| crystal | space group | system | functional | remark | calculated smallest direct gap [eV] | measured |
|---|---|---|---|---|---|---|
| monoclinic In₄GaP₄As | Cm | +2% (001) biaxial strain | HSE06@PBE | doubtful: the k-mesh, or the interpolation on it, may be too coarse | 1.035 | - |
| orthorhombic SnSiO₄ | C222₁ | -2% (001) biaxial strain | HSE06@PBE | - | 4.830 | - |
| rock-salt BaS | Fm-3m | - | GW (G₀W₀@PBE) | - | 3.675 | smallest direct gap = 3.94 eV (NaCl type, single crystal, 2 K, direct gap at X point) |
| trigonal indium oxide In₂O₃ | P3₁21 | +1% (112̄0) biaxial strain | PBE0@PBE | - | 2.063 | unstrained In2O3 (bixbyite, Ia-3): optical gap = 3.71 eV |
| rhombohedral scandium indium nitride ScInN₂ | R3̄m | - | PBE0 | - | 3.349 | - |
| trigonal indium aluminum phosphide In₂AlP₃ | P3m1 | - | DFT-PBEsol | - | 1.042 | - |
| tetragonal calcium hafnium zirconium oxide Ca₂HfZrO₆ | P4/mmm | - | DFT-PBE | - | 3.539 | - |
| rhombohedral Zn₅S₃Se₂ | R3m | - | DFT-HSE06 | - | 2.744 | - |
| orthorhombic Sn₂SiGeO₈ | Imm2 | - | HSE03 | - | 3.366 | - |
| hexagonal lithium sulfide LiS | P6̄2m | - | HSE06@PBE | - | 2.556 | - |
| orthorhombic GeSi₃O₈ | Pmmm | -0.5% uniaxial deformation along [001] | SCAN | - | 4.705 | - |
| orthorhombic Sb₂Te₃ | Pnma | +3% (100) biaxial strain | DFT (LDA) | - | 0.440 | - |
| tetragonal magnesium cadmium zinc oxide Mg₂CdZnO₄ | P4/mmm | -1% uniaxial deformation along [110] | HSE06@PBE | - | 3.584 | - |
| rhombohedral gallium aluminum sulfide GaAlS₃ | R3̄ | - | DFT (LDA) | - | 1.803 | - |
| wurtzite CdS | - | - | DFT-PBEsol | - | 0.942 | band gap = 2.42 eV (wurtzite, at Γ) |
| rhombohedral lead tin selenide PbSnSe₂ | R3̄m | - | HSE03+SOC | - | 0.163 | - |
| orthorhombic Sn₃SiO₈ | Pmmm | +2% biaxial strain parallel to (010), zero out-of-plane strain | HSEsol | - | 1.986 | - |
| orthorhombic In₂Ga₃P₂As₃ | Imm2 | 2 GPa | DFT-r2SCAN | - | 0.945 | - |
| rhombohedral yttrium scandium gallium nitride Y₂ScGaN₄ | R3̄m | -3% uniaxial deformation along [11̄00] | mBJ | - | 2.170 | - |
| InGaAlAs3 | Imm2 | - | DFT-HSE06 | - | 1.328 | - |
| monoclinic tungsten molybdenum oxide WMoO₆ | P2₁ | +0.8% (001) biaxial strain | DFT-r2SCAN | - | 1.528 | - |
| monoclinic BiSeS | C2/m | - | HSE06@PBE | - | 1.520 | - |
| rhombohedral scandium aluminum bismuth oxide Sc₂AlBiO₆ | R3 | +2% biaxial strain parallel to (0001), zero out-of-plane strain | HSEsol | - | 3.851 | - |
| monoclinic tin tungsten oxide SnWO₅ | Pm | +2.25% biaxial strain parallel to (010), zero out-of-plane strain | PBE0@PBE | - | 4.044 | - |
| trigonal Sr₃O₂Se | P3̄m1 | - | GW (G₀W₀@LDA) | - | 3.070 | - |
| Zn3S2Se | P3m1 | -2.4% biaxial strain in the (11-20) plane | HSE06@PBE | - | 2.502 | - |
| alpha-Si3N4 | P31c | -1.6% biaxial strain in the (0001) plane | PBE0@PBE | - | 7.215 | unstrained Si3N4 (P31c): optical gap = 5.6 eV (powder, diffuse reflectance edge) |
| Hg4ZnS5 | R3m | -2.4% biaxial strain in the (10-10) plane | PBE0+D3(BJ)-ATM | - | 1.244 | - |
| hexagonal zinc telluride ZnTe | P6₃mc | - | HSE06@PBE | - | 2.103 | ZnTe (F-43m): band gap = 2.26 eV (298 K) |
| orthorhombic Cd₂SeTe | Pmc2₁ | - | DFT-PBEsol | - | 0.488 | - |
| zinc-blende GeC | F4̄3m | +3% (001) biaxial strain | GW (G₀W₀@PBE) | - | 3.746 | - |
| monoclinic magnesium cadmium zinc oxide MgCdZn₂O₄ | Cm | +2% biaxial strain parallel to (001), zero out-of-plane strain | PBE+D4 | - | 0.697 | - |